DFT results

* PbFeCO2 (P4/mmm, tetragonal): rev-vdW-DF2 average DOS within approximately ±0.2 eV of the Fermi level 0.424 states/eV per atom, spin polarization ratio near the Fermi energy -35.18 %, maximum local spin moment 1.948 Bohr magnetons
* ScAlN2 (P3m1, trigonal), ε_[11-20] = +1.2%, uniaxial: GGA-PBE static relative permittivity 12.0
* Hf4TaC5 (I4/mmm, tetragonal): MS2 (remark: doubtful: it includes the strain energy of another functional's geometry) E_f -0.93 eV/atom
* Co3PdSi4 (R3, rhombohedral): GGA-PBEsol cell parameter a 6.324 Å, lattice constant c 7.874 Å, crystallographic density D_x 7.225 g/cm3, average nearest-neighbor distance 2.331 Å, min. Si–1NN distance 2.320 Å, distance from silicon to the furthest atom in its first coordination sphere 2.918 Å
* monoclinic FeNbO4 (P2/c): AM05 (remark: not the ground state) maximum local spin moment 3.961 Bohr magnetons
* fcc Ni: GGA-PBEsol total magnetic moment per atom 0.66 μ_B/atom [experimental value: saturation moment per atom = 0.6 μB (bulk)]
* SnGe2Sb2Te6 (R3m, rhombohedral): MACE-MPA-0 (machine-learned potential) (remark: doubtful: it includes the strain energy of another functional's geometry) E_f -0.14 eV/atom
* La2Cu2Ag (P4/mbm, tetragonal): PBE+D3(BJ) (remark: doubtful) average DOS within approximately ±0.2 eV of the Fermi level 0.696 states/eV per atom
* Mg2Mn3AlSe8 (R-3m, rhombohedral), (11-20) biaxial strain, ε = +1%: GGA-PBEsol cell parameter a 7.601 Å, lattice constant c 18.74 Å, crystallographic density D_x 4.680 g/cm3, average nearest-neighbor distance 2.552 Å, min. Mn–1NN distance 2.551 Å, distance from manganese to the furthest atom in its first coordination sphere 2.568 Å
* CaCuS2 (P4/mmm): r²SCAN (remark: doubtful) average DOS within approximately ±0.2 eV of the Fermi level 0.243 states/eV per atom, mean Fermi velocity ⟨v_F⟩ 7.296 10⁵ m/s
* AlB2N3 (Cm), +1% uniaxial strain along [001]: GGA-PBE distance from boron to the furthest atom in its first coordination sphere 1.491 Å, average lateral strain -0.369 %
* NbSiAs (P4/nmm, tetragonal): GGA-PBE volume 16.3 Å³/atom [experimental value: volume = 16.04 Å³/atom (diffraction)]